First-principles data

Formula  Space group  Functional  Result  observed
eta′-Sn5Cu6  -  HSE06+D3  lattice constant a 10.842 Å; lattice constant b 7.145 Å; lattice constant c 9.685 Å; cell angle β 98.82 degrees  a = 11.022, b = 7.282, c = 9.827 Å (on the paper's own axes)
delafossite palladium cobaltate  -  MS2  lattice constant a 2.825 Å; lattice constant c 17.733 Å  a = 2.831, c = 17.746 Å (delafossite 3R, hexagonal setting, powder X-ray diffraction)
rhombohedral YCsTe3O8  No. 148  revPBE  lattice constant a 7.546 Å; lattice constant c 30.112 Å  a = 7.377, c = 28.933 Å (298 K, diffraction)
C40 vanadium disilicide  -  r2SCAN+D3  lattice constant a 4.500 Å; lattice constant c 6.293 Å  a = 4.562, c = 6.359 Å (hexagonal, CrSi2 type)
orthorhombic iron disilicide  No. 64  vdW-DF-cx  lattice constant a 9.821 Å; lattice constant b 7.729 Å; lattice constant c 7.771 Å  a = 9.877, b = 7.814, c = 7.83 Å (beta, orthorhombic, Cmce setting, powder XRD, on the paper's own axes)
α-calcium tetraborate  -  vdW-DF2  lattice constant a 7.924 Å; lattice constant b 10.012 Å; lattice constant c 14.651 Å; cell angle β 121.17 degrees  -
bertrandite Be4Si2O9H2  -  HSE06+D3  lattice constant a 8.631 Å; lattice constant b 15.039 Å; lattice constant c 4.529 Å  a = 8.713, b = 15.268, c = 4.568 Å (diffraction, on the paper's own axes)
beta-PbO2  P42/mnm  MS2  lattice constant a 5.003 Å; lattice constant c 3.403 Å  a = 4.946, c = 3.379 Å (rutile)
rhombohedral lanthanum aluminate  -  r2SCAN0  lattice constant a 5.338 Å; lattice constant c 13.040 Å  a = 5.36, c = 13.086 Å (diffraction)
AlB2-type lutetium diboride  -  hybrid DFT (HSE06)  lattice constant a 3.237 Å; lattice constant c 3.706 Å  a = 3.244 Å (AlB2 type)
galena (lead sulfide)  No. 225  PBE0  lattice constant a 5.966 Å  a = 5.94 Å (cubic)
monoclinic Pb2Nb2O15Se4  No. 15  vdW-DF3-opt2  lattice constant a 26.696 Å; lattice constant b 7.014 Å; lattice constant c 7.677 Å; cell angle β 93.97 degrees  -
L21 VRu2Ge  -  rVV10  lattice constant a 6.069 Å  -
tetragonal PdCs2Se8  No. 142  DFT (r2SCAN)  lattice constant a 15.246 Å; lattice constant c 13.188 Å  -
A15 IrV3  -  SCAN  lattice constant a 4.734 Å  a = 4.785 Å (Cr3Si type)
hafnium indium carbide MAX phase  -  DFT (PBE)  lattice constant a 3.327 Å; lattice constant c 14.881 Å  a = 3.3, c = 14.73 Å (MAX phase)
L12 LuPt3  Pm-3m  LAK  lattice constant a 4.115 Å  a = 4.027 Å (diffraction)
monoclinic copper diphosphide  No. 14  MS2  lattice constant a 5.761 Å; lattice constant b 4.772 Å; lattice constant c 7.462 Å; cell angle β 112.72 degrees  a = 5.8, b = 4.806, c = 7.526 Å (X-ray diffraction, on the paper's own axes)
monoclinic gallium telluride  -  DFT (PBE)  lattice constant a 18.996 Å; lattice constant b 4.140 Å; lattice constant c 11.141 Å; cell angle β 109.45 degrees  a = 17.404, b = 4.077, c = 10.456 Å (on the paper's own axes)
hexagonal Sn3Y5  No. 193  r2SCAN+D4  lattice constant a 8.936 Å; lattice constant c 6.569 Å  a = 8.902, c = 6.536 Å (diffraction)
double perovskite cesium sodium bismuth chloride  -  DFT (r2SCAN)  lattice constant a 10.869 Å  a = 10.843 Å (298 K, diffraction)
tetragonal La10OSe14  No. 142  revPBE+D3  lattice constant a 15.744 Å; lattice constant c 20.836 Å  a = 15.888, c = 21.014 Å (153 K, diffraction)
cubic Ni2Sc  No. 227  RPBE  lattice constant a 6.985 Å  a = 6.906 Å (diffraction)
Na3As-type sodium antimonide  -  r2SCAN+D3  lattice constant a 5.274 Å; lattice constant c 9.370 Å  a = 5.36, c = 9.5 Å (α, hexagonal)